Simulation summary

PET-OMat-S (machine-learned potential) predicts that IrCo2NiGe4 (P4/mmm, tetragonal) has a wavenumber of the lowest-lying optical phonon at the Brillouin zone centre (negative if imaginary) of 28.66 cm-1. EAM (force field) gives MgCu2 (Fd-3m, cubic) a wavenumber of the lowest-lying optical phonon at the Brillouin zone centre (negative if imaginary) of 81.47 cm-1. DFT (PBEsol) gives sulvanite-type Cu3TaS4 (P-43m) a wavenumber of the lowest-lying optical phonon at the Brillouin zone centre (negative if imaginary) of 87.39 cm-1, an average electronic part of the relative permittivity of 6.388, a directionally averaged long-wavelength refractive index of 2.527 and a n_e − n_o of 0.000. Experiment gives Cu3TaS4 (P-43m) a refractive index of 2.45 (film, at 477 nm, optical interference fringes). DFT (PBEsol) predicts that ilmenite zinc metastannate (+2% biaxial strain parallel to (0001)) has a wavenumber of the lowest-lying optical phonon at the Brillouin zone centre (negative if imaginary) of 106.1 cm-1. DFT (PBE) predicts that B2 CoGa (Pm-3m, cubic) (-2.4% uniaxial deformation along [110]) has a wavenumber of the lowest-lying optical phonon at the Brillouin zone centre (negative if imaginary) of 219.7 cm-1. PET-MAD-S 1.6 (machine-learned potential) predicts that Zr3Si3N8 (Pm, monoclinic) has a wavenumber of the lowest-lying optical phonon at the Brillouin zone centre (negative if imaginary) of 64.88 cm-1. PET-OMAD-S (machine-learned potential) predicts that Ca3Pb3Nb4S16 (C2/m, monoclinic) has a wavenumber of the lowest-lying optical phonon at the Brillouin zone centre (negative if imaginary) of -68.21 cm-1. PET-OMat-S (machine-learned potential) gives FeCo3B4 (Pm, monoclinic) a wavenumber of the lowest-lying optical phonon at the Brillouin zone centre (negative if imaginary) of 191.7 cm-1. DFT (r2SCAN) gives Al3As2Sb (I-4m2, tetragonal) (-1% biaxial strain parallel to (001)) a wavenumber of the lowest-lying optical phonon at the Brillouin zone centre (negative if imaginary) of 76.59 cm-1, an average electronic part of the relative permittivity of 8.964 and a directionally averaged long-wavelength refractive index of 2.994. DFT (PBE) predicts that In2AlAs2Sb (P3m1, trigonal) (under an applied pressure of 4 GPa) has a wavenumber of the lowest-lying optical phonon at the Brillouin zone centre (negative if imaginary) of 19.94 cm-1. PET-OMat-S+D3(BJ) (machine-learned potential) gives indium phosphide (+0.8% uniaxial deformation along [001]) a wavenumber of the lowest-lying optical phonon at the Brillouin zone centre (negative if imaginary) of 294.8 cm-1. GFN1-xTB (tight binding) predicts that rutile titanium dioxide ((001) plane strained biaxially by -3%, remaining dimensions unchanged) has a wavenumber of the lowest-lying optical phonon at the Brillouin zone centre (negative if imaginary) of -145.8 cm-1. r²SCAN+rVV10 predicts that alpha-tin monoxide ((001) plane strained biaxially by +1.5%, remaining dimensions unchanged) has a wavenumber of the lowest-lying optical phonon at the Brillouin zone centre (negative if imaginary) of 111.6 cm-1. DFT (PBEsol) gives stishovite (silica) (shear strain of +1.5% between the [110] and [001] directions) (remark: doubtful: differences from other cells or methods may come from unequal k-meshes, smearings or other settings) a wavenumber of the lowest-lying optical phonon at the Brillouin zone centre (negative if imaginary) of 217.2 cm-1. PET-MAD-S 1.6 (machine-learned potential) gives YGa2BN4 (P3m1, trigonal) a wavenumber of the lowest-lying optical phonon at the Brillouin zone centre (negative if imaginary) of -156.0 cm-1. MACE-MPA-0 (machine-learned potential) predicts that Co3Pt3Fe2 (R3m) has a wavenumber of the lowest-lying optical phonon at the Brillouin zone centre (negative if imaginary) of 29.71 cm-1.